Calculated properties

Cu3Ni [Pmmm, orthorhombic]
functional: r2SCAN
plasma energy: 6.1 eV
root mean square Fermi speed: 0.59 ×10⁶ m/s
states of both spins at Fermi level: 0.45 per eV per atom
electron phonon coupling lambda: 0.10
transport electron phonon coupling: 0.10
phonon energy below which half of the transport coupling lies: 22 meV

Pd3Se2 [R32, rhombohedral]
functional: r2SCAN
plasma energy: 3.4 eV
root mean square Fermi speed: 0.48 ×10⁶ m/s
coupling weighted logarithmic mean phonon energy: 14 meV
coupling weighted root mean square phonon energy: 17 meV
lambda times mean square phonon energy: 75 meV²
phonon energy below which half of lambda lies: 16 meV

Sr2Pt2Cu [Immm]
functional: PBEsol with spin–orbit coupling
plasma energy: 3.8 eV
root mean square Fermi speed: 0.58 ×10⁶ m/s
states of both spins at Fermi level: 0.37 per eV per atom
electron phonon coupling lambda: 0.22
transport electron phonon coupling: 0.22
phonon energy below which half of the transport coupling lies: 10 meV

ZrSiTe [P4/nmm, tetragonal]
functional: r2SCAN
plasma energy: 3.5 eV
root mean square Fermi speed: 0.70 ×10⁶ m/s
states of both spins at Fermi level: 0.22 per eV per atom
electron phonon coupling lambda: 0.20
transport electron phonon coupling: 0.22
phonon energy below which half of the transport coupling lies: 27 meV

WNbTa4 [P4/mmm, tetragonal]
functional: r2SCAN
plasma energy: 7.2 eV
root mean square Fermi speed: 0.58 ×10⁶ m/s
coupling weighted logarithmic mean phonon energy: 13 meV
coupling weighted root mean square phonon energy: 16 meV
lambda times mean square phonon energy: 190 meV²
phonon energy below which half of lambda lies: 14 meV

SrAlSi [P-6m2]
functional: r2SCAN
plasma energy: 4.0 eV
root mean square Fermi speed: 0.63 ×10⁶ m/s
coupling weighted logarithmic mean phonon energy: 14 meV
coupling weighted root mean square phonon energy: 18 meV
lambda times mean square phonon energy: 240 meV²
phonon energy below which half of lambda lies: 13 meV

Ag3YCa2 [P4/mmm, tetragonal]
functional: r2SCAN
plasma energy (a): 5.3 eV
plasma energy (c): 4.0 eV

Pt2LaSrAs2 [P-3m1, trigonal]
functional: PBEsol with spin–orbit coupling
plasma energy (a): 4.2 eV
plasma energy (c): 0.77 eV

CoTa2 [I4/mcm, tetragonal]
functional: r2SCAN
plasma energy: 3.7 eV
root mean square Fermi speed: 0.33 ×10⁶ m/s
states of both spins at Fermi level: 0.74 per eV per atom
electron phonon coupling lambda: 0.54
transport electron phonon coupling: 0.55
phonon energy below which half of the transport coupling lies: 14 meV

PdTe2 [P-3m1, trigonal]
functional: PBEsol with spin–orbit coupling
plasma energy: 5.3 eV
root mean square Fermi speed: 0.71 ×10⁶ m/s
states of both spins at Fermi level: 0.52 per eV per atom
electron phonon coupling lambda: 0.52
transport electron phonon coupling: 0.53
phonon energy below which half of the transport coupling lies: 11 meV
lab value: plasma energy = 4.5 eV (roughly, in the basal plane, at a low temperature, from the optical conductivity's spectral weight, on a single crystal), electron–phonon coupling constant = 0.59 (polycrystal, by McMillan's formula, McMillan formula with mu* = 0.13)

Ti5CN4 [Immm, orthorhombic]
functional: r2SCAN
plasma energy: 6.7 eV
root mean square Fermi speed: 0.66 ×10⁶ m/s
coupling weighted logarithmic mean phonon energy: 35 meV
coupling weighted root mean square phonon energy: 44 meV
lambda times mean square phonon energy: 1300 meV²
phonon energy below which half of lambda lies: 33 meV

Ir2BaB2 [I4/mmm, tetragonal]
functional: PBEsol with spin–orbit coupling
plasma energy: 3.2 eV
root mean square Fermi speed: 0.54 ×10⁶ m/s
coupling weighted logarithmic mean phonon energy: 23 meV
coupling weighted root mean square phonon energy: 37 meV
lambda times mean square phonon energy: 360 meV²
phonon energy below which half of lambda lies: 22 meV

AuNiHf [I4mm, tetragonal]
functional: r2SCAN
plasma energy: 4.4 eV
root mean square Fermi speed: 0.59 ×10⁶ m/s
states of both spins at Fermi level: 0.34 per eV per atom
electron phonon coupling lambda: 0.22
transport electron phonon coupling: 0.23
phonon energy below which half of the transport coupling lies: 15 meV

Nb5Cu4Si4 [I4/m]
functional: r2SCAN
plasma energy: 2.5 eV
root mean square Fermi speed: 0.36 ×10⁶ m/s
coupling weighted logarithmic mean phonon energy: 23 meV
coupling weighted root mean square phonon energy: 28 meV
lambda times mean square phonon energy: 160 meV²
phonon energy below which half of lambda lies: 22 meV

Rh2YSi2 [I4/mmm, tetragonal]
functional: r2SCAN
plasma energy: 4.3 eV
root mean square Fermi speed: 0.50 ×10⁶ m/s
states of both spins at Fermi level: 0.46 per eV per atom
electron phonon coupling lambda: 0.34
transport electron phonon coupling: 0.34
phonon energy below which half of the transport coupling lies: 20 meV

A15 SnTa3
functional: r2SCAN
plasma energy: 3.9 eV
root mean square Fermi speed: 0.26 ×10⁶ m/s
coupling weighted logarithmic mean phonon energy: 10 meV
coupling weighted root mean square phonon energy: 14 meV
lambda times mean square phonon energy: 370 meV²
phonon energy below which half of lambda lies: 11 meV

Zr4C3O [Cmmm]
functional: r2SCAN
plasma energy (a): 4.4 eV
plasma energy (b): 5.2 eV
plasma energy (c): 5.0 eV

LaRuGe [P4/nmm]
functional: r2SCAN
plasma energy (a): 3.1 eV
plasma energy (c): 3.6 eV

Hf2C [Fd-3m, cubic]
functional: PBEsol with spin–orbit coupling
plasma energy: 2.9 eV
root mean square Fermi speed: 0.41 ×10⁶ m/s
coupling weighted logarithmic mean phonon energy: 20 meV
coupling weighted root mean square phonon energy: 36 meV
lambda times mean square phonon energy: 200 meV²
phonon energy below which half of lambda lies: 18 meV

kotulskite (PdTe) [P63/mmc]
functional: r2SCAN
plasma energy (a): 5.1 eV
plasma energy (c): 6.7 eV

Ir2HfAl [I4/mmm]
functional: PBEsol with spin–orbit coupling
plasma energy: 5.1 eV
root mean square Fermi speed: 0.85 ×10⁶ m/s
states of both spins at Fermi level: 0.21 per eV per atom
electron phonon coupling lambda: 0.24
transport electron phonon coupling: 0.29
phonon energy below which half of the transport coupling lies: 10 meV

Ru5Sc6Si [Cmmm, orthorhombic]
functional: r2SCAN
plasma energy (a): 4.3 eV
plasma energy (b): 4.0 eV
plasma energy (c): 5.1 eV

Ga6ZnLa [P4/mmm, tetragonal]
functional: r2SCAN
plasma energy: 6.1 eV
root mean square Fermi speed: 1.01 ×10⁶ m/s
states of both spins at Fermi level: 0.27 per eV per atom
electron phonon coupling lambda: 0.50
transport electron phonon coupling: 0.52
phonon energy below which half of the transport coupling lies: 8.9 meV

PtBa [P6_3/mmc, hexagonal]
functional: PBEsol with spin–orbit coupling
plasma energy: 2.0 eV
root mean square Fermi speed: 0.45 ×10⁶ m/s
coupling weighted logarithmic mean phonon energy: 7.6 meV
coupling weighted root mean square phonon energy: 8.7 meV
lambda times mean square phonon energy: 9.8 meV²
phonon energy below which half of lambda lies: 7.4 meV